DFT results

Compound	Symmetry	Method	Remark	Magnetic moment [μB per atom]	lab value
BaPb2F6	P3	HSEsol	-	0.00	-
YB3O6	Ibam	DFT-PBE	-	0.00	-
Cu3KPt2	P6/mmm	DFT (r2SCAN)	-	0.00	-
LiVSiO5	C2	r2SCAN+U	-	0.00	-
ScBeSiP	P4/nmm	DFT (r2SCAN)	-	0.00	-
(C4H8O2)(I2)	C2/m	r2SCAN+D4	-	0.00	-
copper molybdate-III	-	DFT (r2SCAN)	-	0.00	-
FeF3·2H2O	C2/m	r2SCAN+U+rVV10	-	0.00	-
F6FeK2Mg	P4/mmm	DFT (r2SCAN)	-	0.00	-
CsCl-type cesium iodide	-	hybrid DFT (HSE06)	-	0.00	-
IO6SrTl	P-6c2	DFT (r2SCAN)	-	0.00	-
BaMo2As2	I4/mmm	DFT (r2SCAN)	-	0.00	-
ClF4O2Sb3	P-1	r2SCAN+rVV10	-	0.00	-
H4RbTi	P-4m2	DFT (r2SCAN)	-	0.00	-
H4NiSr2	C2/c	DFT (r2SCAN)	-	0.00	-
Sc3CoNi2Sb3	P3m1	DFT (r2SCAN)	-	0.00	-
CsCl-type RhZn	-	DFT-PBE	-	0.00	-
vanadium triiodide	P6_3/mcm	r2SCAN+rVV10	the magnetic order is undecided	0.50	VI3 (R-3): saturation moment per atom 0.3 μB (magnetization)
AsCaClSr	R-3m	r2SCAN+rVV10	-	0.00	-
FeLi2O3	Cmc2_1	DFT (r2SCAN)	-	0.00	-
Co3P3TaW2	Amm2	DFT-PBE	-	0.00	-
Rb2SeCl6	Fm-3m	r2SCAN+rVV10	-	0.00	-
OsTe2Zr2	P-3m1	r2SCAN+rVV10	-	0.00	-
Be2MnN2	C2/c	DFT-PBE	-	0.00	-
HNiSbSr	Pnma	DFT (r2SCAN)	-	0.00	-
Ce2Mn2Zn15	R-3m	DFT (r2SCAN)	-	0.00	-
LiS4TaTl2	I-4	DFT-PBE	-	0.00	-
B8Ba3O16Sr	P2	DFT (r2SCAN)	-	0.00	-
F6Na2V	P-31m	r2SCAN+U	the magnetic order is undecided	0.11	-
AlGdGeH	P3m1	DFT (r2SCAN)	-	0.00	-
MnSiTeO6	P312	r2SCAN+U+rVV10	-	0.00	-
Cu2Sb-type dimanganese antimonide	-	DFT (r2SCAN)	the magnetic order is undecided	0.29	saturation moment per atom 0.624 μB